- KCd₂F₅(100) slab in Immm, slab thickness = 7.0 Å: PBEsol electron affinity 3.7 eV
- Mn2HfWO8 in Cmmm, (010) surface, 10.5 Å film: r2SCAN (remark: not the ground state) calculated band gap Eg 0.6 eV
- Ti₄C₃Bi(112̄0) slab in R3̄m, slab thickness = 7.9 Å: HSE06 (remark: doubtful: it includes the strain energy of another functional's geometry) E_surf 2.3 J m-2
- Ta2Co5NiAl4 in I4/mmm: MACE-MPA-0 (machine-learned potential) Voigt–Reuss–Hill shear modulus 81.03 GPa, aggregate Young's modulus Y (VRH) 212.9 GPa, maximum zone-centre phonon frequency ω_max of the modelled cell 347.7 1/cm, alloy formation enthalpy from the P4/mmm parent compounds TaCo₃Al₂ and TaNi₃Al₂ 0.464 meV atom⁻¹, Poisson's ratio (Voigt–Reuss–Hill average) 0.314, longitudinal sound velocity vl (polycrystalline) 5.743 km s⁻¹
- ordered Mg₀.₂₅Cd₀.₇₅S₀.₇₅Se₀.₂₅ in Pm, neutral cadmium vacancy (site 1 of 3), 32-atom supercell: DD-RSH-CAM calculated HOMO-LUMO gap 0.000 eV, max. atomic spin moment ms 0.452 μB
- Ti₄AlCNO in Imm2: MACE-MPA-0 (machine-learned potential) transverse wave speed cT in a polycrystalline solid 4.248 km s⁻¹, θD from elastic constants 621.0 K
- Cs₃AuGe₄(100) slab in Pmmn, slab thickness = 10.7 Å: HSE06 electron affinity 2.1 eV
- Ni₃CuAl₂ in Cmmm, neutral nickel vacancy (next to 4 Al, 4 Cu and 4 Ni), 36-atom supercell: HISS electronic density of states near the Fermi level (within about 0.4 eV) 0.273 states/eV per atom
- Mg₄SnSb in P4/mmm, neutral antimony-on-tin antisite defect, 48-atom supercell: HSE06 (remark: doubtful) electronic density of states near the Fermi level (within about 0.4 eV) 0.370 states/eV per atom
- triclinic CaGe₂O₅, tungsten atom occupying a germanium lattice site (site 2 of 3), substituted fraction x = 1/12: r2SCAN substitution energy 0.1 eV
- InGa₄AlSb₆(010) slab in Cm, slab thickness = 19.6 Å: HSE06 E_surf 0.4 J m-2
- Ruddlesden-Popper Sr2TiO4 in I4/mmm, Ce substituting for Ti, 1 in 5: HSE06 calculated largest Eg near the Fermi energy 3.815 eV, calculated HOMO-LUMO gap 3.815 eV; vs measured: undoped Sr2TiO4 (I4/mmm): band gap 3.5 eV (powder, UV-Vis against BaSO4)